LDA predicts that Cu<sub>2</sub>CoNi [Fm-3m] (at 6 GPa) has a density of states within about 0.2 eV of the Fermi level of 1.328 states/eV per atom, a spin polarisation near the Fermi level of -82.97 % and a largest spin moment on one atom of 1.295 μB.
PET-OMat-S (machine-learned potential) predicts that PbCdSeTe [R3m] has a bulk modulus of 46 GPa.
PBE gives a two-dimensional crystal of TiSnSe<sub>4</sub> (-0.8% biaxial strain in its plane) a mean distance to the nearest neighbour of 2.609 Å, a height between the outermost atoms of 3.182 Å, a shortest distance from Ti to its first shell of neighbours of 2.588 Å and a longest distance from Ti to its first shell of neighbours of 2.589 Å.
AM05 gives LiCoF<sub>4</sub> [P2<sub>1</sub>/c] (remark: not the ground state) a volume of 11.0 Å³/atom. In the lab, LiCoF4 (P21/c) shows a volume of 10.65 Å³/atom (diffraction).